cubic perovskite RbPbCl$_3$ (Pm$\bar{3}$m) by vdW-DF2 => harmonic mean of the directional hole effective masses 0.210 m_e
trigonal MnZnOS (P3m1), ε_[0001] = -2.25%, uniaxial by HSE03 => computed E$_{gap}$ 1.63 eV
hexagonal TiO$_2$ (P6$_2$22), (10$\bar{1}$0) plane strained biaxially by +2% by DFT (PBE) => volume 20.4 Å³/atom [observed: unstrained TiO2 (P42/mnm): volume 10.38 Å³/atom (diffraction)]
cubic InSe (F$\bar{4}$3m) by PET-MAD-S 1.6 (machine-learned potential) (remark: doubtful: it includes the strain energy of another functional's geometry) => formation enthalpy -0.31 eV per atom [observed: InSe (phase not stated): formation enthalpy -28.2 kcal/mol, or -0.611 eV/atom (298 K, combustion calorimetry)]
IrCuAl3 (P3m1), on the lattice of CoCuAl3 by DFT (PBEsol) => mean nearest-neighbour (NN) spacing 2.403 Å, average of the 11 shortest interatomic distances from the Ir site 2.548 Å
orthorhombic PdFe$_3$ (Cmmm) by DFT (PBEsol) => ρ 9.194 g cm⁻³, mean nearest-neighbour (NN) spacing 2.588 Å, lattice constant a 5.179 Å, b-axis lattice constant 7.383 Å, c 2.588 Å, average of the 12 shortest interatomic distances from the Fe site 2.596 Å
monoclinic Sn$_2$Si$_4$CGe$_5$ (Cm) by GFN1-xTB (tight binding) => lowest zone-centre optic mode frequency (negative when imaginary) -36.55 cm^-1
Ge$_2$NBr, two-dimensional structure, in the Ge$_2$NI lattice by DFT (PBE) => ionization potential 5.39 eV
cubic Se (Pm$\bar{3}$m) by r2SCAN+D4 (remark: doubtful) => relative energy vs. the C2/m polymorph 20.36 meV/atom
hexagonal HfCo$_6$Ge$_6$ (P6/mmm), ε_[1$\bar{1}$00] = -1.6%, uniaxial by SevenNet-l3i5 (machine-learned potential) => volume 13.1 Å³/atom
cubic K$_2$YAuCl$_6$ (Fm$\bar{3}$m) by hybrid DFT (HSE06) => computed direct band gap 4.055 eV
rhombohedral ZnTiCl$_6$ (R$\bar{3}$) by DFT (r2SCAN) => computed E$_{gap}$ 2.08 eV
orthorhombic Mn$_3$Rh$_4$Si$_3$ (Cmc2$_1$) by DFT (PBE) => volume 13.9 Å³/atom
bridgmanite (MgSiO$_3$) (Pnma) by rigid-ion Morse (force field) => volume 8.7 Å³/atom [observed: volume 8.12 Å³/atom (diffraction)]
zinc-blende ScN by DFT (PBEsol) => incompressibility 149 GPa [observed: ScN (Fm-3m): bulk modulus 221 GPa (powder, synchrotron XRD in a diamond anvil cell to 53.9 GPa)]
orthorhombic W$_2$MoSi$_6$ (C222), (100) plane strained biaxially by +2.4% by AM05 => strain energy E$_s$ 24.52 meV/atom, direction-averaged in-plane stress σ$_{ip}$ (positive for tension) 11.87 GPa
Al$_4$Te$_2$SeS, two-dimensional structure by DFT (PBEsol) => electron affinity (EA) 4.00 eV
RbYOTe (Pmm2), -2.25% biaxial strain in the (001) plane by DFT (PBEsol) => lattice constant a 3.793 Å, b-axis lattice constant 5.214 Å, c 6.520 Å, ρ 4.095 g cm⁻³, mean nearest-neighbour (NN) spacing 2.519 Å, distance from yttrium to the closest atom in its first coordination shell 2.127 Å
trigonal TiMoS$_2$Se$_2$ (P3m1), (0001) plane strained biaxially by +1.5% by GFN1-xTB (tight binding) (remark: doubtful: it relaxed to a cell whose proportions differ from the given one's by over 8%) => volume 19.2 Å³/atom
rhombohedral PdSnSb$_2$ (R3m), under +2.25% shear between [11$\bar{2}$0] and [1$\bar{1}$00] by WC => electronic density of states near the Fermi level (within about 0.2 eV) 0.407 states/eV per atom, average Fermi velocity 7.044 10⁵ m/s
tetragonal FeTe (P4/nmm) by rev-vdW-DF2 => volume 21.1 Å³/atom [observed: FeTe (P63/mmc): volume 17.67 Å³/atom (diffraction)]
trigonal PbSi$_3$Ge$_4$ (P3m1), (0001) plane strained biaxially by -3% by MACE-MPA-0 (machine-learned potential) => volume 23.2 Å³/atom
trigonal HgCd$_2$Te$_3$ (P3m1) by DFT (PBEsol) (remark: doubtful) => elastic stiffness constant C$_{44}$ 8.86 GPa, Poisson's ratio from the Hill-averaged bulk and shear moduli 0.373, polycrystalline longitudinal elastic wave velocity v$_l$ 2.913 km/s, transverse acoustic velocity v$_T$ in polycrystalline form 1.310 km/s, Debye temperature from elastic wave velocities 135.3 K
orthorhombic WMoTe$_4$ (Pmma) by rev-vdW-DF2 (remark: doubtful) => harmonic mean of the directional hole effective masses 1.374 m_e
HfTaC2 (P4/mmm) by DFT (PBE) (remark: without LO-TO splitting) => highest phonon wavenumber at q = 0 (without LO–TO splitting) 631 cm^-1
bcc Fe (Im-3m) by DFT (PBE) => ρ 8.185 g cm⁻³, mean nearest-neighbour (NN) spacing 2.451 Å, lattice constant a 2.830 Å, average of the 8 shortest interatomic distances from the Fe site 2.451 Å [observed: density 7.86 g/cm³ (pure), a = 2.86 Å (α, bcc, 293 K)]
tetragonal LaGeSi (I$\bar{4}$m2) by DFT-LDA => volume 21.6 Å³/atom
tetragonal TiTaO$_4$ (I$\bar{4}$m2), ε_[100] = -1%, uniaxial by MACE-MPA-0 (machine-learned potential) => strain energy E$_s$ 0.112 meV/atom, longitudinal stress in uniaxial tension (+) or compression (−) -0.383 GPa
B2 CuTi (Pm-3m) by revPBE => formation enthalpy -0.06 eV per atom [observed: CuTi (P4/nmm): formation enthalpy -22.25 kJ/mol, or -0.1153 eV/atom (calorimetry)]
monoclinic VFe$_2$PtSb$_8$ (P2/m) by DFT (PBE) => lattice constant a 5.878 Å, b-axis lattice constant 3.362 Å, c 13.41 Å, lattice angle β of the conventional cell 90.10 deg
Rb2InAlSe4 (I-42m) by PET-OMat-S (machine-learned potential) => incompressibility 20 GPa
CdMnAsCl (P-6m2) by LAK (remark: doubtful) => electronic density of states near the Fermi level (within about 0.2 eV) 0.016 states/eV per atom